[PBE0] chalcopyrite CdSnAs2 in I-42d: T_Debye = 243 K [lab value: Debye temperature = 234 K (from data near 4 K, thermal conductivity)]
[B3LYP] MnPt (platinum manganese) in P4/mmm (remark: in its own antiferromagnetic order): magnetization M = 0.00 μB per atom
[MS2] rock salt calcium monosulfide in Fm-3m (remark: without LO-TO splitting): highest-frequency Γ mode without LO–TO splitting = 230 cm^-1 [lab value: highest zone-centre phonon = 232 cm⁻¹ (infrared spectroscopy)]
[MACE-MPA-0 (a learned potential that was trained on PBE), at its own relaxed structure and not DFT's] orthorhombic diruthenium trisilicide: E_form = -0.59 eV atom⁻¹
[PBE0] KBO2 (potassium metaborate) in R-3c: unit-cell edge length a = 12.774 Å, c = 7.434 Å [lab value: a = 12.79, c = 7.33 Å]
[revPBE+D3] rock salt rubidium fluoride in Fm-3m: highest Γ-point phonon frequency including LO-TO splitting = 255 cm^-1, ω_LO(Γ) = 255 cm^-1 [lab value: zone-centre LO phonon = 286 cm⁻¹ (NaCl structure, 80 K, inelastic neutron scattering)]
[HSE06+D3] rutile titanium(IV) oxide: K_0 = 255 GPa [lab value: bulk modulus = 215 GPa (rutile)]
[GGA-PBEsol] Mn5Si3-type Y5Si3: unit-cell edge length a = 8.374 Å, c = 6.288 Å [lab value: a = 8.409, c = 6.342 Å (polycrystal, powder X-ray diffraction)]
[HSE06+D3] α-sodium aluminum hexafluoride: ion-clamped dielectric constant = 1.81
[B3LYP] rock salt europium sulphide in Fm-3m: T_Debye = 273 K [lab value: Debye temperature = 262 K (cubic)]
[r²SCAN with independent particles and HSE06's gap, where absorption reaches 1 per μm] rock salt baria in Fm-3m, r2SCAN-optimized structure: calculated E_g,opt = 3.56 eV [lab value: band gap = 4.2 eV (single crystal)]
[GGA-PBE] HgCr2S4 in Fd-3m (remark: the same as without the splitting, since it is a metal in PBE): highest Γ-point phonon frequency including LO-TO splitting = 360 cm^-1
[r²SCAN+D3] Pd3Pb in Pm-3m: unit-cell edge length a = 4.045 Å [lab value: a = 4.022 Å (ordered Cu3Au type)]
[HSE] C-type scandium sesquioxide: static k value = 14.7 [lab value: static permittivity = 14 (bixbyite)]
[BLYP] AlTa4C3 MAX phase (remark: the same as without the splitting, since it is a metal in BLYP): highest Γ-point phonon frequency including LO-TO splitting = 668 cm^-1
[HSE] spinel sodium wolframate: E_form = -2.16 eV atom⁻¹ [lab value: formation enthalpy = -2.293 eV/atom (298 K)]
[RPBE] α-tellurium(IV) oxide in P41212: ion-clamped dielectric constant = 4.85 [lab value: electronic permittivity = 5.38 (alpha, tetragonal paratellurite, single crystal, along c, 300 K, FT-IR reflectance)]
[r²SCAN] GaTi2 in P63/mmc: cohesive energy E_coh = 4.52 eV atom⁻¹
[HSE] zinc-blende ZnS in F-43m: highest Γ-point phonon frequency including LO-TO splitting = 345 cm^-1, ω_LO(Γ) = 345 cm^-1 [lab value: zone-centre LO phonon = 352 cm⁻¹ (β)]
[rVV10] hexagonal PbPt: volume per atom = 24.0 Å^3/atom [lab value: volume = 21.49 Å³/atom (diffraction)]
[PBE+D3] Li2ZnSnSe4 in Pc: unit-cell edge length a = 6.674 Å, unit cell dimension b = 7.009 Å, c = 10.596 Å, beta = 128.95 ° [lab value: a = 6.685, b = 7.03 Å (single crystal, 296 K, single-crystal X-ray diffraction, on the paper's own axes)]
[HSE] IrGe in Pnma: volume per atom = 15.4 Å^3/atom [lab value: volume = 15.37 Å³/atom (diffraction)]
[revPBE] La4Ni3O10 in Cmce: volume per atom = 12.8 Å^3/atom [lab value: volume = 12.16 Å³/atom (diffraction)]
[BLYP] Ba4B11O20F in Cmc21: volume per atom = 13.0 Å^3/atom [lab value: volume = 12.04 Å³/atom (296 K, diffraction)]